Calculated properties

In experiments on unstrained GaN (P63mc), the volume is 11.52 Å³/atom (diffraction). zinc-blende GaN [F-43m] (+1.5% uniaxial strain along [001]) was studied in PBE, where its V/N equals 11.8 Å^3/atom. Within PET-MAD-S 1.6 (machine-learned potential), Sc<sub>2</sub>YN<sub>3</sub> [I4/mmm, no. 139] is found to have a V/N of 12.5 Å^3/atom. ordered WS<sub>0.5</sub>Se<sub>1.5</sub> [P2/m, no. 10] was studied in GFN1-xTB (tight binding), where its V/N equals 18.4 Å^3/atom. Within r2SCAN, ordered YIn<sub>0.5</sub>Ga<sub>0.5</sub>O<sub>3</sub> [R3, no. 146] (at 12 GPa) is found to have a V/N of 12.0 Å^3/atom. Cu<sub>2</sub>Ag<sub>2</sub>PF [P4mm, no. 99] (at 10 GPa) was studied in r2SCAN, where its V/N equals 13.6 Å^3/atom. Within LDA, As<sub>4</sub>SeO [Pc, no. 7] (at 3 GPa) is found to have a V/N of 17.9 Å^3/atom. Within MACE-MPA-0 (machine-learned potential), GaZnScO<sub>4</sub> [R3m, no. 160] is found to have a V/N of 12.1 Å^3/atom. Within SevenNet-0 (machine-learned potential), Ni<sub>7</sub>Co<sub>2</sub>Fe<sub>3</sub> [P-4m2, no. 115] is found to have a V/N of 11.1 Å^3/atom.